PbPd3S4 (No. 47) was studied in LAK, where its density of states within about 0.2 eV of the Fermi level equals 0.275 states/eV per atom.

CoNi2Pt3 (No. 12) (biaxially strained by +1.5% in the (001) plane) was studied in PBEsol, where its density of states within about 0.2 eV of the Fermi level equals 1.269 states/eV per atom, its spin polarisation near the Fermi level equals -64.98 %, its largest spin moment on one atom equals 1.941 μB, its energy relative to the unstrained cell equals 6.874 meV/atom and its mean in-plane stress, positive in tension equals 5.476 GPa.

Within r²SCAN, N2TaW (No. 25) is found to have a density of states within about 0.2 eV of the Fermi level of 0.384 states/eV per atom and a mean Fermi velocity of 5.146 10⁵ m/s.

scandium monophosphide (ScP) (No. 225) (in the unit cell of ScAs) was studied in r2SCAN+rVV10, where its density of states within about 0.2 eV of the Fermi level equals 0.097 states/eV per atom.

Hf3Si4Zr (No. 25) (P = 3 GPa) was studied in PBE, where its density of states within about 0.2 eV of the Fermi level equals 0.452 states/eV per atom.

HfMoN2 (P-3m1) (-3% biaxial strain in the (10-10) plane) was studied in PBEsol, where its density of states within about 0.2 eV of the Fermi level equals 0.318 states/eV per atom.

GeVCSn (R3m) was studied in rev-vdW-DF2, where its density of states within about 0.2 eV of the Fermi level equals 0.584 states/eV per atom and its mean Fermi velocity equals 5.168 10⁵ m/s.

Ag (Fm-3m) was studied in LDA, where its density of states within about 0.2 eV of the Fermi level equals 0.270 states/eV per atom, its mean Fermi velocity equals 14.01 10⁵ m/s, its shear modulus (Hill average) equals 39.32 GPa, its Young's modulus (Hill average) equals 107.5 GPa, its Poisson's ratio (Hill average) equals 0.367 and its longitudinal speed of sound in a polycrystal equals 4.128 km/s. In the lab, Ag (Fm-3m) shows a shear modulus of 29 GPa (fcc), a Young's modulus of 82.7 GPa (fcc), a Poisson's ratio of 0.38 (fcc) and a longitudinal speed of sound of 3.65 km/s (polycrystal, 295 K).

vanadium(IV) selenide (VSe2) (No. 164) was studied in PBE+D3(BJ) (remark: doubtful), where its density of states within about 0.2 eV of the Fermi level equals 0.646 states/eV per atom.

Within PBEsol, C4MoW3 (No. 44) is found to have a density of states within about 0.2 eV of the Fermi level of 0.163 states/eV per atom.

MoS4Ti (No. 187) (uniaxial ε_[1-100] = -1.5%, ε⊥ = 0) was studied in rev-vdW-DF2 (remark: doubtful), where its density of states within about 0.2 eV of the Fermi level equals 0.176 states/eV per atom.

Within r2SCAN+rVV10, L12 Pt3Ga (Pm-3m) (on the lattice of Pt3Al) is found to have a density of states within about 0.2 eV of the Fermi level of 0.593 states/eV per atom and a mean Fermi velocity of 3.746 10⁵ m/s.

vanadium(IV) oxide (VO2) (No. 136) (in the unit cell of NbO2) was studied in PBEsol, where its density of states within about 0.2 eV of the Fermi level equals 0.669 states/eV per atom, its spin polarisation near the Fermi level equals 98.67 % and its largest spin moment on one atom equals 1.093 μB.

Within LAK, PtAl3 (R-3m) (on the lattice of NiAl3) is found to have a density of states within about 0.2 eV of the Fermi level of 0.278 states/eV per atom and a mean Fermi velocity of 8.090 10⁵ m/s.

Within LDA, Cd2O6SiSn (No. 225) is found to have a density of states within about 0.2 eV of the Fermi level of 0.020 states/eV per atom.

Within PBEsol, LuO6STi (No. 149) is found to have a density of states within about 0.2 eV of the Fermi level of 0.472 states/eV per atom.

AgPd2 (No. 63) (P = 8 GPa) was studied in PBE, where its density of states within about 0.2 eV of the Fermi level equals 0.903 states/eV per atom.

Within AM05, Ti3Bi (P63/mmc) (+1% biaxial strain in the (0001) plane) is found to have a density of states within about 0.2 eV of the Fermi level of 1.602 states/eV per atom.

Within RPBE, C4MoTa2V (No. 12) (biaxially strained by +1% in the (001) plane) is found to have a density of states within about 0.2 eV of the Fermi level of 0.403 states/eV per atom.

Within LDA (VWN), GeSSe (P-3m1) is found to have a density of states within about 0.2 eV of the Fermi level of 0.221 states/eV per atom.

Within SCAN, Pt2Ir2GeSi3 (Pm) is found to have a density of states within about 0.2 eV of the Fermi level of 0.141 states/eV per atom.

Within r²SCAN, Li2PtZn (No. 123) is found to have a density of states within about 0.2 eV of the Fermi level of 0.350 states/eV per atom.

Within PBE, silver antimony diselenide (AgSbSe2) (No. 123) (uniaxial ε_[110] = +1.5%, ε⊥ = 0) is found to have a density of states within about 0.2 eV of the Fermi level of 0.286 states/eV per atom and a mean Fermi velocity of 4.161 10⁵ m/s.

CGeSn6 (No. 6) was studied in SCAN, where its density of states within about 0.2 eV of the Fermi level equals 0.229 states/eV per atom.

Within r²SCAN, CdMgTe2 (No. 123) (under uniaxial strain of -0.5% in the [001] direction) is found to have a density of states within about 0.2 eV of the Fermi level of 0.165 states/eV per atom, a mean Fermi velocity of 4.010 10⁵ m/s, an energy relative to the unstrained cell of 0.146 meV/atom and a uniaxial stress, positive in tension of -0.378 GPa.

Within PBEsol, a sheet of Ge is found to have a density of states within about 0.2 eV of the Fermi level of 0.124 states/eV per atom and a mean in-plane Young's modulus of the sheet of 53.93 N/m.

Within r²SCAN, CoFe2Rh (No. 65) is found to have a density of states within about 0.2 eV of the Fermi level of 0.653 states/eV per atom, a spin polarisation near the Fermi level of -60.76 % and a largest spin moment on one atom of 3.185 μB.

Within PBE, ScGa3C (Pm-3m) (remark: doubtful) is found to have a density of states within about 0.2 eV of the Fermi level of 0.637 states/eV per atom.

Within PBE+D3(BJ), Pt2Se6Zr (No. 164) is found to have a density of states within about 0.2 eV of the Fermi level of 0.148 states/eV per atom.

Within AM05, BiO6RuSc2 (No. 146) is found to have a density of states within about 0.2 eV of the Fermi level of 0.459 states/eV per atom, a spin polarisation near the Fermi level of -94.28 % and a largest spin moment on one atom of 0.765 μB.

CGe4Si4Sn (No. 8) (biaxially strained by -0.8% in the (001) plane) was studied in PBEsol, where its density of states within about 0.2 eV of the Fermi level equals 0.080 states/eV per atom, its energy relative to the unstrained cell equals 1.382 meV/atom and its mean in-plane stress, positive in tension equals -1.368 GPa.

ReSe4Ti (No. 187) was studied in PBE+D3(BJ), where its density of states within about 0.2 eV of the Fermi level equals 0.676 states/eV per atom, its spin polarisation near the Fermi level equals 24.27 % and its largest spin moment on one atom equals 0.254 μB.